Calculated properties

FeNi (P6̄m2), (112̄0) slab, film 6.2 angstroms in thickness
functional: r2SCAN+rVV10
E_vac − E_F: 4.2 eV

GaSe (P6₃/mmc), (101̄0) slab, film 16.3 angstroms in thickness
functional: revPBE+D3(BJ)
E_vac − E_F: 4.7 eV
expt.: GaSe (P-6m2): work function 5.2 eV (ultraviolet photoemission in ultrahigh vacuum)

Al2Cu, (100) film, about 9 Å thick, with Ir for the outermost Al
functional: DFT-PBEsol
E_vac − E_F: 5.1 eV

TaNi2 (I4/mmm), (001) surface, 15.6 Å film
functional: DFT-PBEsol
E_vac − E_F: 5.2 eV

AsINi₂ (P6̄m2), (112̄0) slab, film 5.6 angstroms in thickness
functional: DFT-PBE
E_vac − E_F: 4.7 eV

C54 Si₂Ti, (100) slab, film 3.6 angstroms in thickness
functional: DFT (LDA)
E_vac − E_F: 4.1 eV
expt.: Si2Ti (Fddd): work function 4 eV (approximate mid-value of reported values)

Cu₂Ni, (010)-cut slab, thickness ≈ 7 Å, Al substituted for the outermost Cu
functional: DFT-PBE
E_vac − E_F: 4.5 eV

CGeSi₂ (R3m), (112̄0) slab, film 10.0 angstroms in thickness
functional: DFT-PBEsol
E_vac − E_F: 4.5 eV

Co₃Mn (Pm3̄m), (111) slab, film 7.9 angstroms in thickness
functional: DFT-PBEsol
remark: doubtful
E_vac − E_F: 5.3 eV

CoAgSn2 (Pmn21), (010) surface, 13.8 Å film
functional: DFT-PBE
E_vac − E_F: 4.4 eV

AgInNi (P3m1), (112̄0) slab, film 4.4 angstroms in thickness
functional: DFT (LDA)
E_vac − E_F: 4.5 eV

Ag₃Mg (I4/mmm), (100) slab, film 4.1 angstroms in thickness
functional: DFT-PBE
E_vac − E_F: 4.2 eV

rhombohedral Bi (R3̄m), (0001) slab, film 7.8 angstroms in thickness
functional: DFT-r2SCAN
E_vac − E_F: 4.2 eV
expt.: Bi (rhombohedral, R-3m): work function 4.34 eV

ordered NiGe₀.₅Si₀.₅ (Pmc2₁), (010) slab, film 5.7 angstroms in thickness
functional: revPBE
E_vac − E_F: 3.9 eV

CNNb₂ (P3m1), (112̄0) slab, film 4.9 angstroms in thickness
functional: DFT-PBE
E_vac − E_F: 4.0 eV

AlAu (P2₁/m), (010) slab, film 8.7 angstroms in thickness
functional: DFT-PBEsol
E_vac − E_F: 4.3 eV

NbB, (001) film, about 8 Å thick, with Ta for the outermost Nb
functional: DFT-PBEsol
E_vac − E_F: 3.7 eV

HfSi (P6₃/mmc), (101̄0) slab, film 12.9 angstroms in thickness
functional: DFT-PBE
E_vac − E_F: 4.5 eV

Te, (0001)-cut slab, thickness ≈ 14 Å, S substituted for the outermost Te
functional: HSEsol
remark: doubtful: this k-mesh is coarse for a metal
E_vac − E_F: 5.6 eV

NTi, (001) slab, film 6.3 angstroms in thickness
functional: DFT-PBEsol
E_vac − E_F: 3.0 eV
expt.: NTi (Fm-3m): work function 4.5 eV

Hf3CN2 (Immm), (001) surface, 14.5 Å film
functional: DFT (LDA)
E_vac − E_F: 2.7 eV

CuSn₄ (Ccce), (110) slab, film 11.3 angstroms in thickness
functional: DFT-PBEsol
E_vac − E_F: 4.1 eV

In₄K (I4/mmm), (100) slab, film 4.9 angstroms in thickness
functional: r2SCAN+D3(BJ)
E_vac − E_F: 3.5 eV

GeHfSiZr (Pmn2₁), (100) slab, film 3.8 angstroms in thickness
functional: DFT-PBEsol
E_vac − E_F: 4.1 eV

InSe (Pnnm), (010) slab, film 5.5 angstroms in thickness
functional: DFT-PBE
E_vac − E_F: 4.6 eV
expt.: InSe (R3m): work function 4.5 eV ((001) face, XPS secondary-electron cutoff)

NbWN2I2 (Cm), sheet, 2 layers
functional: PBE+D3(BJ)
remark: doubtful
E_vac − E_F: 3.3 eV

FeB4 (Pnnm), (010) surface, 5.3 Å film
functional: DFT-PBE
remark: doubtful
E_vac − E_F: 5.9 eV

Ti2VCN2 (P3m1), (11-20) surface, 5.9 Å film
functional: DFT-PBEsol
E_vac − E_F: 3.8 eV

NiSi₂Zr (Pmn2₁), (100) slab, film 7.7 angstroms in thickness
functional: DFT-PBEsol
E_vac − E_F: 4.1 eV

δ′-NNb (P6₃/mmc), (101̄0) slab, film 10.3 angstroms in thickness
functional: DFT-PBE
E_vac − E_F: 3.7 eV
expt.: NNb (phase not stated): work function 3.92 eV

NiSi (Pmmn), (110) surface, 8.8 Å film
functional: DFT (LDA)
E_vac − E_F: 4.9 eV
expt.: NiSi (Pnma): work function 4.82 eV

Hf₂S₃Se₅V₂, free-standing 2D crystal
functional: DFT-PBEsol
E_vac − E_F: 5.4 eV